Task: estimate the MS0 result for Ag2HgSnS3Se (#6).
Answer: average volume per atom 26.2 Å3/atom

Q: What does PET-MAD-S 1.6 (machine-learned potential) give for KBaP (F-43m) (+1.2% biaxial strain in the (110) plane)?
A: The average volume per atom is 37.3 Å3/atom.

Q: What does HSE06 hybrid DFT give for Pu2O2S (#164) (+2.4% [0001] uniaxial strain)?
A: The average volume per atom is 18.4 Å3/atom.
In the lab, unstrained Pu2O2S (P-3m1) shows a volume of 18.13 Å³/atom (diffraction).

Task: estimate the r2SCAN+D4 result for C8H5ClAs4 (#2).
Answer: average volume per atom 15.3 Å3/atom

Q: What does r2SCAN+rVV10 give for TaVPt2Se8 (#2)?
A: The average volume per atom is 22.2 Å3/atom.

Task: estimate the DFT (PBEsol) result for Li3AcAs2 (#164).
Answer: average volume per atom 19.9 Å3/atom

Task: estimate the r2SCAN+rVV10 result for Fe4PtPdNi2 (#65) (pressurized to 10 GPa).
Answer: average volume per atom 11.9 Å3/atom

Q: What does DFT (PBEsol) give for Sn2ZrPbO6 (#99)?
A: The average volume per atom is 13.9 Å3/atom.

Task: estimate the HSE06 hybrid DFT result for TiO2-II (Pbcn).
Answer: average volume per atom 10.1 Å3/atom
Experiment gives TiO2 (P42/mnm) a volume of 10.41 Å³/atom (diffraction).

Q: What does rev-vdW-DF2 give for WMo2S2Se4 (#8) ((001) biaxial strain, ε = -3.6%)?
A: The average volume per atom is 18.8 Å3/atom.

Task: estimate the r2SCAN meta-GGA result for TiNbV2N4 (#123) ((110) biaxial strain, ε = -1%).
Answer: average volume per atom 9.3 Å3/atom

Task: estimate the rSCAN result for PbCa3O4 (#221).
Answer: average volume per atom 14.9 Å3/atom

Task: estimate the r2SCAN meta-GGA result for NdSH (P4/nmm).
Answer: average volume per atom 16.7 Å3/atom

Task: estimate the MACE-MPA-0 (machine-learned potential) result for Co2MnAl4 (I4mm) (remark: not the ground state; doubtful: it relaxed to a cell whose proportions differ from the given one's by over 8%).
Answer: average volume per atom 13.3 Å3/atom

Q: What does PET-OMAD-S (machine-learned potential) give for BaC2 (#12)?
A: The average volume per atom is 22.6 Å3/atom.

Task: estimate the r2SCAN meta-GGA result for TiW2AlC2 (P63/mmc) (+3% biaxial strain in the (0001) plane).
Answer: average volume per atom 12.6 Å3/atom

Q: What does rMS-RPBEl give for YBi (#221)?
A: The average volume per atom is 29.4 Å3/atom.

Q: What does SevenNet-0 (machine-learned potential) give for MgCu4P2 (R-3m) (-1% uniaxial strain along [11-20])?
A: The average volume per atom is 13.8 Å3/atom.

Task: estimate the r2SCAN meta-GGA result for TaNi6Ga (#123).
Answer: average volume per atom 11.5 Å3/atom

Q: What does MACE-MPA-0 (machine-learned potential) give for Au4Ag4Si (#139) (remark: doubtful: it relaxed to a cell whose proportions differ from the given one's by over 8%)?
A: The average volume per atom is 17.7 Å3/atom.

Q: What does r2SCAN meta-GGA give for Ag4Ge2S4TeSe (Cm) (+2% biaxial strain in the (001) plane)?
A: The average volume per atom is 24.8 Å3/atom.

Task: estimate the r2SCAN meta-GGA result for Li2HgSiS2Se2 (#39).
Answer: average volume per atom 22.6 Å3/atom

Q: What does r2SCAN+D3(BJ) give for Sr2Al2Te5 (#164)?
A: The average volume per atom is 35.0 Å3/atom.

Task: estimate the DFT (PBEsol) result for WAl2 (#139).
Answer: average volume per atom 15.1 Å3/atom

Task: estimate the MACE-MPA-0 (machine-learned potential) result for PbRu2S6 (#162) (pressurized to 6 GPa).
Answer: average volume per atom 18.1 Å3/atom

Task: estimate the r2SCAN meta-GGA result for RbMgSb (#129).
Answer: average volume per atom 34.2 Å3/atom

Q: What does DFT (PBEsol) give for Zr5S4 (#87) ((001) biaxial strain, ε = -0.75%)?
A: The average volume per atom is 19.7 Å3/atom.

Task: estimate the EAM (force field) result for MoNi3 (#59) (remark: doubtful: it relaxed to a cell whose proportions differ from the given one's by over 8%).
Answer: average volume per atom 12.0 Å3/atom
Experimentally, MoNi3 (Pmmn) has a volume of 11.90 Å³/atom (diffraction).

Task: estimate the SCAN+rVV10 result for FeGe2 (#136).
Answer: average volume per atom 16.0 Å3/atom

Q: What does DFT (PBEsol) give for Ti2Ta5 (#139) ((100) biaxial strain, ε = -3.6%)?
A: The average volume per atom is 17.0 Å3/atom.

Task: estimate the r2SCAN meta-GGA result for Ga7N2P5 (#119) (+0.75% [001] uniaxial strain).
Answer: average volume per atom 17.4 Å3/atom

Task: estimate the r2SCAN meta-GGA result for RhCo3Ni2Ga6 (I4/mmm) (+3% biaxial strain in the (110) plane).
Answer: average volume per atom 12.5 Å3/atom